In the lab, HfC (cubic, Fm-3m) shows a density of 12.7 g/cm³.
Q: What does PBE give for hafnium carbide in R3m?
A: The density is 9.955 g/cm³, the mean distance to the nearest neighbour is 2.168 Å, the lattice constant a is 3.633 Å, the lattice constant c is 41.71 Å and the mean distance from the Hf site to its 4 nearest neighbours is 2.181 Å.

Task: estimate the PW91 result for Ta2HfC3 in Immm (-1% biaxial strain in the (001) plane).
Answer: volume 11.5 Å³/atom

Q: What does PBE0@PBE give for potassium hexafluorobromate in R-3?
A: The computed band gap is 5.95 eV.

Task: estimate the MACE-MPA-0 (machine-learned potential) result for AsGaN2 in P3m1 (remark: without LO-TO splitting).
Answer: highest zone-center phonon frequency 564 cm-1

Task: estimate the LDA result for Sc2Ru3Ni3C2 in P-4m2 (remark: doubtful: it includes the strain energy of another functional's geometry).
Answer: formation energy -0.28 eV/atom

Task: estimate the r2SCAN result for SnSi5C6 in P3m1 (at 3 GPa).
Answer: mean electron effective mass 0.42 m_e

Q: What does PBEsol give for AlNb2C MAX phase (-1% biaxial strain in the (11-20) plane)?
A: The volume is 14.1 Å³/atom.

Experiment gives unstrained ZnTe (F-43m) a highest zone-centre phonon of 176.8 cm⁻¹ (inelastic neutron scattering at room temperature).
Task: estimate the PBEsol result for wurtzite zinc telluride (-1.5% biaxial strain in the (0001) plane) (remark: without LO-TO splitting).
Answer: highest zone-center phonon frequency 190 cm-1

Q: What does r2SCAN give for a sheet of In6Te3SeS2 (remark: doubtful)?
A: The electron affinity is 4.06 eV.

Task: estimate the SevenNet-l3i5 (machine-learned potential) result for tetranickel nitride in Pm-3m.
Answer: formation energy 0.09 eV/atom

Q: What does PET-OMat-S (machine-learned potential) give for a free-standing 2D crystal of rhodium dioxide (-2% biaxial strain in its plane) (remark: without LO-TO splitting)?
A: The highest zone-center phonon frequency is 518 cm-1.

Task: estimate the SCAN result for GeSi2O6 in C222.
Answer: computed smallest direct gap 5.425 eV

Q: What does SCAN give for B20 RuGe (at 2 GPa)?
A: The volume is 13.9 Å³/atom.

Task: estimate the rigid-ion Morse (force field) result for ZnMgO2 in P4/mmm (+2% uniaxial strain along [100], other dimensions held).
Answer: energy relative to the unstrained cell 3.572 meV/atom and uniaxial stress, positive in tension 6.010 GPa

Q: What does MACE-MPA-0+D3(BJ) (machine-learned potential) give for PtZrS4 in P3m1?
A: The bulk modulus is 49 GPa.

Q: What does PBEsol give for AlCu2Ag in R3m (on the lattice of CoCu2Al)?
A: The density of states within about 0.2 eV of the Fermi level is 0.254 states/eV per atom, the mean Fermi velocity is 8.328 10⁵ m/s, the Drude plasma energy (mean over directions) is 6.960 eV, the Drude plasma energy (in the basal plane) is 6.620 eV, the Drude plasma energy (along c) is 7.594 eV and the resistivity times mean free path, ρλ (mean over directions) is 9.993 10⁻¹⁶ Ω m².

Task: estimate the PBEsol result for YNiAl in P-62m.
Answer: density of states within about 0.2 eV of the Fermi level 0.774 states/eV per atom

Q: What does PBEsol give for Ge5Si9 in Imm2?
A: The volume is 20.9 Å³/atom.

Q: What does r²SCAN+rVV10 give for CeLaRu4 in F-43m (remark: doubtful: it includes the strain energy of another functional's geometry)?
A: The formation energy is -0.18 eV/atom.

Q: What does PBE+U give for Mn5CaSr4O15 in P2/m?
A: The largest spin moment on one atom is 3.200 μB.

Task: estimate the PBE result for ZnCd2MgSe4 in I-4 (-1.2% biaxial strain in the (001) plane).
Answer: computed smallest direct gap 1.122 eV

Q: What does HSEsol give for CuEuSrO4 in I4mm?
A: The net magnetic moment is 0.79 μB/atom.

Q: What does PBEsol give for InFeCo2 in Fm-3m (on the lattice of Co2FeAl)?
A: The net magnetic moment is 1.24 μB/atom.

Task: estimate the PBEsol result for CaGeP2 in P3m1.
Answer: formation energy -0.19 eV/atom